First-principles data

We ran r2SCAN on alpha-B (R-3m) (-0.8% biaxial strain in the (10-10) plane) and found that its theoretical band gap Eg is 1.5 eV. Experiment gives unstrained B (phase not stated) a band gap of 1.6 eV (298 K, indirect).

We ran SevenNet-0 (machine-learned potential) on TaAgCuAl (#99) (remark: doubtful: it relaxed to a cell whose proportions differ from the given one's by over 8%) and found that its formation enthalpy is -0.1 eV per atom.

We ran PBE on HfNbN (#156) and found that its density of states N(E) averaged over approximately EF ± 0.2 eV is 0.234 states/eV per atom and its average Fermi velocity is 3.633 10⁵ m/s.

When LaIrSi₃ (#107) is calculated with r2SCAN, the volume per atom is 18 Å3/atom. Measurements on it find a volume of 17.99 Å³/atom (diffraction).

We ran PET-OMAD-S (machine-learned potential) on Sc2YN3 (I4/mmm) and found that its bulk modulus B is 182 GPa.

When ordered Ta₀.₅Nb₀.₅C (#187) is calculated with r2SCAN, the Debye temperature derived from elastic moduli is 488.0 K.

We ran PBEsol on B1 potassium iodide and found that its volume per atom is 43 Å3/atom. When KI (Fm-3m) is measured, the volume is 44.09 Å³/atom (diffraction).

We ran PET-OMat-S (machine-learned potential) on ScGaAl₂N₄ (#160) (remark: without LO-TO splitting) and found that its highest-frequency Γ mode without LO–TO splitting is 738 1/cm.

When BeZnS2 (P3m1) (+3% uniaxial strain along [0001], other dimensions held) is calculated with PBEsol (remark: doubtful), the effective mass of electrons is 0.24 mₑ.

When KO₃Br (#160) (+1.2% equibiaxial strain in (0001)) is calculated with SevenNet-0 (machine-learned potential), the volume per atom is 19 Å3/atom. When unstrained KO3Br (R3m) is measured, the volume is 16.95 Å³/atom (diffraction).

When Ca₂PI (#166) is calculated with PBEsol, the volume per atom is 29 Å3/atom. As measured, it has a volume of 29.75 Å³/atom (diffraction).

We ran PBE on cubic cadmium telluride (#216) (-1.5% equibiaxial strain in (001)) and found that its E_strained − E_unstrained is 1.942 meV atom⁻¹ and its half-trace of the in-plane stress tensor (compression negative) is -0.581 GPa.

When face-centered cubic palladium (+0.75% equibiaxial strain in (001)) is calculated with PBEsol, the ρ is 12.11 g/cm³, the average nearest-neighbor distance is 2.735 Å, the minimum first-shell coordination distance d_min of Pd is 2.735 Å, the maximum distance from Pd to its first-shell neighbors is 2.760 Å and the perpendicular strain ε⊥ along the (001) normal is -1.111 %. Experimentally, unstrained Pd (Fm-3m) has a density of 12.02 g/cm³ (at STP).

We ran PBE on c-boron nitride and found that its hole effective mass mh* harmonically averaged over directions is 0.517 mₑ.

When Pt₇Li (#225) is calculated with PBE, the density of states N(E) averaged over approximately EF ± 0.2 eV is 1.144 states/eV per atom.

We ran r2SCAN on cubic SrF2 (Fm-3m) and found that its theoretical band gap Eg is 7.6 eV.

When Al4P3As (R3m) is calculated with GFN1-xTB (tight binding), the elastic constant C44 is 30.89 GPa, the Poisson's ratio (Voigt–Reuss–Hill average) is 0.280, the hardness (Vickers, empirical estimate) is 5.364 GPa, the longitudinal sound velocity vl (polycrystalline) is 6.606 km s⁻¹, the polycrystalline shear wave velocity is 3.650 km s⁻¹ and the Debye temperature derived from elastic moduli is 435.7 K.

We ran HSE06@PBE on BaMg₂Sb₂ (#164) (+0.8% equibiaxial strain in (0001)) and found that its theoretical band gap Eg is 1.3 eV.

When cesium chloride (#194) is calculated with PBEsol, the ρ is 2.766 g/cm³, the average nearest-neighbor distance is 3.370 Å, the cell parameter a is 5.837 Å, the c-axis length is 6.851 Å and the shortest distance between cesium and a neighbouring atom is 3.370 Å. Measurements on CsCl (cubic, Pm-3m) find a density of 3.97 g/cm³.

When rock-salt barium telluride (#225) (at 1 GPa) is calculated with HSE06@PBE, the theoretical band gap Eg is 2.1 eV.

We ran r2SCAN on HfZr3N4 (P4/mmm) (remark: without LO-TO splitting) and found that its highest-frequency Γ mode without LO–TO splitting is 516 1/cm.

When SrZn5 (P6/mmm) (on the lattice of LaZn5) is calculated with PBE, the density of states N(E) averaged over approximately EF ± 0.2 eV is 0.357 states/eV per atom.

When cubic trivanadium silicide is calculated with PBEsol, the lowest zone-center optical phonon frequency (negative if imaginary) is 95.69 1/cm.

When wurtzite germanium carbide (#186) (at 4.5 GPa) is calculated with WC, the theoretical minimum direct band gap is 2.953 eV.

We ran PBEsol on rock-salt scandium monosulfide (#225) (at 8 GPa) (remark: doubtful) and found that its ρ(300 K) is 18 micro-ohm cm. In the lab, ScS (Fm-3m) at ambient pressure shows a resistivity of 20 μΩ cm (300 K).

When B3PAsSb (Imm2) is calculated with TPSS, the effective mass of electrons is 0.33 mₑ.

We ran PBEsol on D022 tantalum trialuminide and found that its density of states N(E) averaged over approximately EF ± 0.2 eV is 0.158 states/eV per atom, its average Fermi velocity is 3.496 10⁵ m/s, its GH is 109.5 GPa, its Young's modulus (Voigt–Reuss–Hill average) is 260.4 GPa, its elastic constant C11 is 260.1 GPa and its elastic constant C12 is 102.6 GPa.

We ran rev-vdW-DF2 on diamond (carbon) and found that its GH is 516.6 GPa, its Young's modulus (Voigt–Reuss–Hill average) is 1110 GPa, its relative total energy (P63/mmc phase taken as zero) is 39.72 meV atom⁻¹, its Poisson's ratio (Voigt–Reuss–Hill average) is 0.074 and its hardness (Vickers, empirical estimate) is 78.02 GPa. When it is measured, the shear modulus is 535 GPa (diamond, Voigt-Reuss-Hill average), the Young's modulus is 1140 GPa (diamond), the Poisson's ratio is 0.07 (diamond, 298 K) and the Vickers hardness is 10000 kgf/mm² (diamond, CVD diamond).

When rock-salt CaO (Fm-3m) (at 5 GPa) is calculated with rigid-ion Morse (force field), the volume per atom is 13 Å3/atom. In experiments on CaO (Fm-3m) at ambient pressure, the volume is 13.95 Å³/atom (298 K, diffraction).

We ran PBEsol on TiSi₃C₄ (#115) (+2% equibiaxial strain in (001)) and found that its theoretical band gap Eg is 1.0 eV.

We ran HSE06 on wurtzite BP (P63mc) (-3.6% biaxial strain in the (11-20) plane) (remark: doubtful: the step to a band edge, which was taken from another method's bands, may not hold here) and found that its theoretical band gap Eg is 0.8 eV. Measurements on unstrained BP (F-43m) find a band gap of 2.0 eV (298 K).

When zinc-blende cadmium sulphide (#216) is calculated with PBEsol, the cell parameter a is 5.835 Å, the ρ is 4.832 g/cm³ and the average nearest-neighbor distance is 2.526 Å. As measured, CdS (F-43m) has a = 5.83 Å (cF8) and a density of 4.82 g/cm³ (cubic).